Computed values

Crystal	Space group	Case	Functional	Remark	EA [eV]	measured
Hf₂S₄Se₂Zr	-	neutral V_{S} (site 3 of 4) in a sheet, 27-atom cell	HSE12	doubtful	4.54	-
monoclinic Bi₃Se₂Te₂	C2/m	(110)-oriented surface, 8.3 Å film	r2SCAN	-	4.19	-
monoclinic Hf₂PtS₃Se₃	Cm	two-dimensional (2D) nanosheet, 2 layers	MS1	doubtful	4.74	-
orthorhombic Ca₂CdO₃	Immm	(001)-oriented surface, 15.0 Å film	r2SCAN	-	1.59	-
orthorhombic BrClO₂Sc₂	Pmm2	two-dimensional (2D) nanosheet, 2 layers	rVV10	doubtful	4.40	-
orthorhombic MgS₂Zn	Pnma	(001)-oriented surface, 6.9 Å film	HSE06	-	3.02	-
monoclinic AsF₆K	C2/m	(010)-oriented surface, 3.8 Å film	r2SCAN	-	2.81	-
trigonal AlClS	P3m1	two-dimensional (2D) nanosheet, 3 layers	vdW-DF-C09	doubtful	6.88	-
PtTeSe4	P-1	sheet, 3 layers	HSE06+D3(BJ)	-	4.72	-
RbCaCl3	P4/mbm	(100) surface, 7.4 Å film	HSE06	-	1.58	-
monoclinic HgS₃Zn₂	P2₁	(110)-oriented surface, 3.8 Å film	r2SCAN	-	3.57	-
BiSeI	Pnma	(010) surface, 6.3 Å film	LDA	-	4.44	BiSeI (Pnma): electron affinity = 4.1 eV (film, UPS ionisation energy minus the measured optical gap)
Ga6P5Sb	Cm	(010) surface, 11.7 Å film	mBEEF	-	4.32	-
monoclinic Cd₃HgSeTe₃	Cm	(010)-oriented surface, 11.3 Å film	PBEsol	-	4.32	-
monoclinic F₆LiV	C2/m	(010)-oriented surface, 10.8 Å film	HISS	-	6.66	-
monoclinic GaIn₅S₃Se₃	Cm	two-dimensional (2D) nanosheet, 2 layers	rVV10	-	5.08	-
Bi2Sb2S3Te3	Pm	sheet, 2 layers	PBEsol+D3(BJ)	-	4.74	-
AlPSiS	-	neutral S-on-P antisite in a sheet, 48-atom cell	HSE12s	doubtful: the cell's symmetry or starting geometry may have kept it from a lower structure	4.36	-
monoclinic AgF₂Na	C2/m	(100)-oriented surface, 10.9 Å film	PBEsol	-	3.82	-
Bi2Sb4SeTe8	Cm	sheet, 1 layer	PBEsol+D3	doubtful	4.30	-
monoclinic NbO₅V	P2₁/m	(010)-oriented surface, 3.7 Å film	PBEsol	-	4.90	-
monoclinic BiNSr₂Zn	P2₁/m	(010)-oriented surface, 8.4 Å film	r2SCAN	-	2.74	-
ZrS2Br2	C2/m	sheet, 3 layers	HSE06+D3	-	4.31	-
Pb5S2SeTe2	Imm2	(010) surface, 12.4 Å film	LDA	-	3.72	-